Computed values

In the lab, LiGaS2 (Pna21) shows a band gap of 4.15 eV. GW (G0W0@PBE) gives LiGaS2 (lithium gallium disulfide) (No. 156) a theoretical band gap of 2.23 eV.
LDA predicts that Mo4AlC3 (No. 194) has a theoretical band gap of 0.00 eV.
HSE06 gives ScGa2AlN4 (No. 156) (at 8 GPa) a theoretical band gap of 3.89 eV.
LDA (VWN) gives VReS2Te2 (No. 187) (+1.5% biaxial strain in the (0001) plane) a theoretical band gap of 0.00 eV.
revPBE predicts that Si3Ge3N8 (No. 5) has a theoretical band gap of 3.03 eV.
Experimentally, WO3 (γ, monoclinic I) at ambient pressure has a band gap of 2.6 eV (298 K). HSE06@PBE gives WO3 (tungstia) (No. 130) (at 8 GPa) a theoretical band gap of 2.97 eV.
GW (G0W0@LDA) gives ZrPtS4 (No. 156) a theoretical band gap of 1.13 eV.
Measurements on CuBr (phase not stated) at ambient pressure find a band gap of 3.07 eV (low temperature, exciton energy plus binding energy, exciton spectroscopy). HSE06 predicts that SC16 copper monobromide (at 6 GPa) has a theoretical band gap of 1.90 eV.
HSE06 predicts that Mg3ZnS4 (Cmmm) (at 6 GPa) has a theoretical band gap of 2.45 eV.
When Al0.75Ga0.25N (alloy, wurtzite, P63mc) is measured, the band gap is 5.25 eV (film, 300 K, deep-UV photoluminescence). HSE06 gives GaAl3N4 (P-43m) a theoretical band gap of 4.60 eV.
r²SCANh gives ZrHfO4 (P-4m2) a theoretical band gap of 5.68 eV.
In experiments on InP (F-43m), the band gap is 1.35 eV (300 K). HSE06 gives zincblende indium monophosphide (No. 216) a theoretical band gap of 1.05 eV.
As measured, AlN (2H, P63mc) has a band gap of 6.2 eV (direct). WC gives AlN (aluminium nitride) (No. 205) a theoretical band gap of 2.31 eV.
When SrCl2 (Fm-3m) is measured, the band gap is 7.5 eV (Cl K and L2). GW (G0W0@LDA) gives SrCl2 (strontium dichloride) (No. 136) a theoretical band gap of 7.90 eV.
PBE0 predicts that B5P3As2 (R3m) (+3% biaxial strain in the (0001) plane, other dimensions held) has a theoretical band gap of 2.48 eV.
In experiments on Al0.5In0.5N (alloy, wurtzite, P63mc), the optical gap is 2.56 eV (film, sputtered on sapphire, degenerate n-type 10^20-10^21 cm-3, Burstein-Moss shifted). r²SCAN+rVV10 predicts that InAlN2 (No. 160) (at 1 GPa) has a theoretical band gap of 1.22 eV.
HSE06@PBE predicts that Li4ZrS3O (No. 36) (-1.6% uniaxial strain along [100]) has a theoretical band gap of 3.86 eV.
WC gives SiGeO4 (No. 65) (-1.5% uniaxial strain along [001]) a theoretical band gap of 2.78 eV.
PBEsol predicts that In4GaPAs4 (No. 160) (+1.2% uniaxial strain along [0001]) has a theoretical band gap of 0.00 eV.
r2SCAN predicts that SrCaTi2O6 (No. 65) (+2% biaxial strain in the (001) plane) has a theoretical band gap of 2.23 eV.
In the lab, unstrained Rb3Sb (β, Fm-3m) shows a band gap of 1.0 eV. rSCAN predicts that Na3As-type trirubidium antimonide (+2.4% biaxial strain in the (0001) plane, other dimensions held) has a theoretical band gap of 0.37 eV.
Experimentally, CdTe (wurtzite, P63mc) has a band gap of 1.53 eV (nanostructure, micro-photoluminescence). PBEsol predicts that wurtzite CdTe (P63mc) (-1% biaxial strain in the (11-20) plane) has a theoretical band gap of 0.70 eV.
In the lab, SrTiO3 (perovskite) shows a band gap of 3.2 eV (n-type anode, band-gap light photon energy). GW (G0W0@PBE) predicts that SrTiO3 (strontium titanium trioxide) (No. 99) has a theoretical band gap of 3.38 eV.
PBE predicts that HgGa2As2 (No. 65) has a theoretical band gap of 0.00 eV.